{"compound": "CoPdSbAs", "space_group": "Pmm2", "system": "+2.4% biaxial strain parallel to (001)", "method": "PET-OMAD-S (machine-learned potential)", "volume [Å³ per atom]": 17.0}
{"compound": "Cr2FeF9", "space_group": "Cmcm", "method": "PBE+U", "volume [Å³ per atom]": 15.1}
{"compound": "Fe", "space_group": "I4/mmm", "method": "PET-OMat-S (machine-learned potential)", "volume [Å³ per atom]": 11.3, "measured": "Fe (Im-3m): volume = 11.73 Å³/atom (diffraction)"}
{"compound": "PbRuO3", "space_group": "Pm-3m", "method": "MACE-MPA-0 (machine-learned potential)", "volume [Å³ per atom]": 12.8}
{"compound": "SnSb7", "space_group": "R3m", "method": "MACE-MPA-0 (machine-learned potential)", "volume [Å³ per atom]": 32.3}
{"compound": "NaLiMn4S8", "space_group": "F-43m", "system": "-0.5% biaxial strain in the (110) plane", "method": "PET-OMat-S (machine-learned potential)", "volume [Å³ per atom]": 18.5}
{"compound": "Ir11Ni", "space_group": "P-6m2", "system": "pressure: 6 GPa", "method": "GGA-PBE", "volume [Å³ per atom]": 14.1}
{"compound": "BaSrHfTiO6", "space_group": "Pmmm", "system": "under uniaxial strain of -2% in the [001] direction", "method": "MACE-MPA-0+D3(BJ) (machine-learned potential)", "volume [Å³ per atom]": 13.2}
{"compound": "Os", "space_group": "P63/mmc", "system": "at 2.5 GPa", "method": "GGA-PBEsol", "volume [Å³ per atom]": 13.8, "measured": "Os (P63/mmc) at ambient pressure: volume = 13.98 Å³/atom (diffraction)"}
{"compound": "SrAl2PbO6", "space_group": "P4/mmm", "method": "MACE-MPA-0 (machine-learned potential)", "volume [Å³ per atom]": 11.3}
{"compound": "SbBN2", "space_group": "P-6m2", "method": "optB88-vdW", "volume [Å³ per atom]": 12.5}
{"compound": "Ag2AlGaSe4", "space_group": "I-4", "method": "PBEsol+D3(BJ)", "volume [Å³ per atom]": 23.4}
{"compound": "ordered Ge0.75Si0.25", "space_group": "Pmn21", "system": "under uniaxial strain of +0.75% in the [001] direction", "method": "Tersoff (force field)", "volume [Å³ per atom]": 22.0}
{"compound": "SnZrSi2O8", "space_group": "P3m1", "method": "GGA-PBEsol", "volume [Å³ per atom]": 22.2}
{"compound": "MoCSi", "space_group": "I4mm", "system": "-0.8% biaxial strain in the (001) plane", "method": "GGA-PBE", "volume [Å³ per atom]": 11.8}
{"compound": "Hf2NbN3", "space_group": "Cmmm", "method": "r²SCAN", "volume [Å³ per atom]": 11.3}
{"compound": "TaWMo6", "space_group": "Pm", "system": "+0.5% biaxial strain in the (001) plane", "method": "PET-OMAD-S (machine-learned potential)", "volume [Å³ per atom]": 15.7}
{"compound": "Cu3Au-type MnNi3", "system": "-1.5% biaxial strain parallel to (001)", "method": "SevenNet-l3i5 (machine-learned potential)", "volume [Å³ per atom]": 11.2, "measured": "unstrained MnNi3 (Pm-3m): volume = 11.60 Å³/atom (diffraction)"}
{"compound": "ordered ReS0.5Se1.5", "space_group": "P-3m1", "method": "PBE+D3(BJ)", "volume [Å³ per atom]": 18.4}
{"compound": "ErCoAgB2", "space_group": "I-4m2", "method": "GGA-PBEsol", "volume [Å³ per atom]": 12.1}
{"compound": "Pb2ZrRuO6", "space_group": "R3m", "system": "pressure: 8 GPa", "method": "MACE-MPA-0 (machine-learned potential)", "remark": "doubtful", "volume [Å³ per atom]": 13.1}
{"compound": "ordered Mg0.5Zn0.5O", "space_group": "P4mm", "system": "under uniaxial strain of -1.5% in the [001] direction", "method": "rigid-ion Morse (force field)", "volume [Å³ per atom]": 9.2}
{"compound": "Pb3Zr2TiO9", "space_group": "Pm", "method": "WC", "volume [Å³ per atom]": 13.9}
{"compound": "Hf2N2Te", "space_group": "P-3m1", "method": "GGA-PBEsol", "volume [Å³ per atom]": 15.9}
{"compound": "ordered Sn0.25Ge0.75Se", "space_group": "C2/m", "method": "PET-OMAD-S (machine-learned potential)", "volume [Å³ per atom]": 22.6}
{"compound": "MgCdZn8Se10", "space_group": "P3m1", "system": "-1.5% biaxial strain parallel to (10-10)", "method": "PET-OMAD-S (machine-learned potential)", "volume [Å³ per atom]": 22.9}
{"compound": "CoBiTe", "space_group": "P2/m", "system": "under uniaxial strain of -1.2% in the [100] direction", "method": "GGA-PBE", "volume [Å³ per atom]": 22.6}
{"compound": "Sr2TiPbO6", "space_group": "P4/mmm", "system": "pressure: 3 GPa", "method": "SevenNet-l3i5 (machine-learned potential)", "volume [Å³ per atom]": 13.6}
{"compound": "ordered Ga0.5Al1.5O3", "space_group": "Pm", "system": "+2.4% biaxial strain parallel to (001)", "method": "PET-OMAD-S (machine-learned potential)", "volume [Å³ per atom]": 9.8}
{"compound": "Sc3AlO6", "space_group": "R3", "method": "MACE-MPA-0 (machine-learned potential)", "volume [Å³ per atom]": 11.1}
{"compound": "Ti2MoN3", "space_group": "P-3m1", "method": "GGA-PBE", "volume [Å³ per atom]": 9.8}
{"compound": "Zr4NbN5", "space_group": "Immm", "method": "PET-OMat-S (machine-learned potential)", "volume [Å³ per atom]": 11.9}